DFT results

Within rVV10, nickel chloride (NiCl2) (C2/m, no. 12) (remark: not the ground state) is found to have a volume of 20.1 Å³/atom. Measurements on NiCl2 (R-3m) find a volume of 20.31 Å³/atom (diffraction).
Within WC, Cd1 S3 Se1 Zn3 (R3m, no. 160) (-0.5% uniaxial strain parallel to [0001]) is found to have a calculated band gap of 1.35 eV.
Within r2SCAN, NiAl2 (P-3m1) (remark: doubtful) is found to have a mean Fermi velocity of 6.096 10⁵ m/s.
Within SevenNet-l3i5+D3(BJ) (machine-learned potential), Hf1 S1 Se1 (P3m1, no. 156) (+6.75% shear deformation between [1-100] and [0001]) is found to have an energy relative to the unstrained cell of 5.395 meV/atom and a shear stress of 1.135 GPa.
Within WC, Th2Ga (I4/mcm) is found to have a density of states within about 0.2 eV of the Fermi level of 0.975 states/eV per atom.
Within LDA, Mo1 S4 V1 (P-6m2, no. 187) (remark: doubtful: it includes the strain energy of another functional's geometry) is found to have a formation energy of -1.07 eV/atom.
PbGeSi4N8 (R3m) was studied in GFN1-xTB (tight binding), where its volume equals 10.0 Å³/atom.
Within PBEsol, CoAs2 (Pnnm) (+1% uniaxial strain along [100]) is found to have a density of states within about 0.2 eV of the Fermi level of 0.351 states/eV per atom.
Within PBE, Al3 Ga3 Ni2 Pt2 (Pm, no. 6) (-1.5% equibiaxial strain in (001)) is found to have a longest distance from Ni to its first shell of neighbours of 2.898 Å and a strain normal to the (001) plane of 1.328 %.
B2 YZn (-1% equibiaxial strain in (111)) was studied in PBE (remark: without LO-TO splitting), where its highest zone-center phonon frequency equals 161 cm-1.
Within PBE, Pt3PO4F3 (R3) is found to have a mean electron effective mass of 0.85 m_e.
Within PBEsol+D3(BJ), gold (Au) is found to have a calculated band gap of 0.00 eV. Experiment gives it a band gap of 0 eV (a metal, no gap).
As1 Ga2 P1 (R3m, no. 160) (constrained to the In2PAs lattice) was studied in PBE (remark: without LO-TO splitting), where its highest zone-center phonon frequency equals 253 cm-1.
Within PET-OMAD-S (machine-learned potential), N2 Nb1 Ta1 (P-6, no. 174) is found to have a volume of 11.3 Å³/atom.
Within LDA, stannite CZTS (-0.8% uniaxial strain parallel to [001]) is found to have a volume of 19.2 Å³/atom. Measurements on unstrained Cu2ZnSnS4 (I-4) find a volume of 20.02 Å³/atom (293 K, diffraction).
NaAl2As2 (R-3m) was studied in LDA, where its density of states within about 0.2 eV of the Fermi level equals 0.194 states/eV per atom.
Mo1 Si8 W3 (C2/m, no. 12) (+0.75% uniaxial strain parallel to [010]) was studied in PBEsol, where its lattice constant a equals 12.37 Å, its lattice constant b equals 3.224 Å, its lattice constant c equals 8.440 Å, its density equals 8.992 g/cm³, its mean distance to the nearest neighbour equals 2.590 Å and its shortest distance from Si to its first shell of neighbours equals 2.577 Å.
Within PBEsol, LaYAl2O6 (R32) (+3.6% uniaxial strain along [11-20], other dimensions held) is found to have a uniaxial stress, positive in tension of 11.41 GPa.
Within PBE, Co1 Cu1 Fe2 (P2/m, no. 10) is found to have a density of states within about 0.2 eV of the Fermi level of 0.858 states/eV per atom, a mean Fermi velocity of 2.985 10⁵ m/s, a spin polarisation near the Fermi level of -56.25 % and a largest spin moment on one atom of 2.538 μB.
Cd1 O2 Sn1 (Pm, no. 6) (external pressure of 16 GPa) was studied in r2SCAN+D3(BJ), where its density equals 8.428 g/cm³, its mean distance to the nearest neighbour equals 2.114 Å and its mean distance from the Cd site to its 4 nearest neighbours equals 2.316 Å.
Within LDA, Ba2 O1 S1 (R-3m, no. 166) (ε_biax = +2% in the (0001) plane, all other strains zero) is found to have an energy relative to the unstrained cell of 8.132 meV/atom and a mean in-plane stress, positive in tension of 2.649 GPa.
Within WC, Ge11 Sn5 (P3m1, no. 156) (remark: doubtful: it includes the strain energy of another functional's geometry) is found to have a formation energy of 0.06 eV/atom.
H2 I1 Na2 Sb1 (Pm, no. 6) was studied in PW91 (remark: doubtful), where its hole mass (harmonic mean over directions) equals 0.833 m_e.
Within PET-OMat-S (machine-learned potential), Ge1 Hf2 O8 Ti1 (P2, no. 3) is found to have a volume of 12.7 Å³/atom.